Task: estimate the a calculation of effective masses (r2SCAN on HSE06's structure, without spin-orbit coupling) result for calcium dialuminate (CaAl4O7) in C2/c.
Answer: conduction-band density of states effective mass 0.44 m_0, DOS effective mass md* for holes 4.82 m_0, average effective mass of holes 2.07 m_0, minimum energy separation to the next conduction band for states near the CBM 2.31 eV, m*e along the lightest axis 0.43 m_0 and largest principal value of the conduction-band effective mass tensor 0.45 m_0

Task: estimate the r2SCAN+rVV10 result for NbSeS in P-3m1.
Answer: bulk modulus B0 48 GPa

Task: estimate the DFT (r2SCAN) result for Mo3N2 in C2/m.
Answer: shear modulus G 167 GPa and modulus of elasticity 431 GPa

Q: What does HSE06+D3 give for TiW7S16 in R3m?
A: The net spin moment is 0.00 μB per atom.

Task: estimate the DFT (r2SCAN) result for InGeTe3 in P-31m.
Answer: net spin moment 0.00 μB per atom

Q: What does DFT (r2SCAN) give for the (111) surface of inverse perovskite Ca3TlN?
A: The electron work function is 3.40 eV.

Q: What does r2SCAN+rVV10 give for Sc3S2 in R-3m?
A: The net spin moment is 0.20 μB per atom.

Task: estimate the DFT (r2SCAN) result for Co3Ni12Si32 in Im-3m (no spin).
Answer: volume 13.0 Å³/atom

Task: estimate the DFT (r2SCAN) result for interstitial H in Sn2GeSi in I-42d.
Answer: effective volume of one added hydrogen atom 3.5 Å³ and change in total magnetic moment of the cell on adding one H atom 0.00 μB

Q: What does DFT (r2SCAN) give for h-thulium manganite?
A: The bulk modulus B0 is 179 GPa.

Task: estimate the DFT (r2SCAN) result for Rb3K(TeO3)2 in P-3m1.
Answer: electron polaron level depth (E_CBM − ε_pol) 1.55 eV, self-trapping energy EST for electrons 0.55 eV and Te-site electron polaron level below the conduction band edge 1.55 eV

Task: estimate the r2SCAN+rVV10 result for the (100) surface of bismuth dioxide (BiO2) in C2/c (against: InP).
Answer: IE (semilocal DFT) 5.65 eV and electron affinity χ from a semilocal functional 4.30 eV

Q: What does DFT (r2SCAN) give for MgZrAg in P4/nmm?
A: The volume is 20.4 Å³/atom.

Task: estimate the r2SCAN+rVV10 result for LuPt2Cu3 in R3m.
Answer: ΔHf -0.58 eV/atom

Q: What does DFT (r2SCAN) give for the (111) surface of Li2AgSn in F-43m?
A: The H2O adsorption energy using the regularized-restored SCAN (r²SCAN) functional is -0.64 eV, the NH3 adsorption energy using the regularized-restored SCAN (r²SCAN) functional is -0.67 eV and the E_ads(H2O) − E_ads(NH3) (r2SCAN) is 0.028 eV.

Task: estimate the DFT (r2SCAN) result for the (101) surface of orthorhombic bismuth chromite.
Answer: surface energy per unit area 1.18 J/m^2

Task: estimate the DFT (r2SCAN) result for the (0001) surface of LiPdSi in P6_3/mmc.
Answer: electron work function 3.45 eV

Q: What does DFT (r2SCAN) give for Cs2CdI4 in Pnma?
A: The volume is 51.1 Å³/atom.
Measurements on Cs2CdI4 (P21/m) find a volume of 48.66 Å³/atom (295 K, diffraction).

Q: What does DFT (r2SCAN) give for interstitial hydrogen in Zr3GaO in Cmcm?
A: The binding energy of a single interstitial H atom is 0.70 eV, the effective volume of one added hydrogen atom is 1.1 Å³ and the change in total magnetic moment of the cell on adding one H atom is 0.00 μB.

Q: What does r2SCAN+rVV10 give for Zr4BN3 in R-3m?
A: The ρ_calc is 6.86 g/cm³, the energy relative to the most stable decomposition products is 89 meV atom⁻¹, the cohesive energy (E_coh) is 7.24 eV/atom and the total DOS at the Fermi energy is 0.25 per eV per atom.

Q: What does the study of a defect (r2SCAN+rVV10, against HSE06's band edges) give for interstitial sulfur in Cd2Sn2Sb3As in C2?
A: The defect formation energy (DFE) with EF at the center of the band gap, under defect-favoring growth conditions is 2.03 eV and the energy to form the interstitial from its elemental reservoir at a mid-gap Fermi level is 0.65 eV.

Task: estimate the DFT (r2SCAN) result for the (001) surface of Sr3Au3Al2 in Cmcm.
Answer: surface energy per unit area 0.62 J/m^2

Q: What does r2SCAN+rVV10 give for Gd2Hg in P6_3/mmc?
A: The ΔHf is -0.37 eV/atom.

Q: What does DFT (r2SCAN) give for the (112) surface of HfZn2Ge in P4/mmm?
A: The electron work function is 4.07 eV.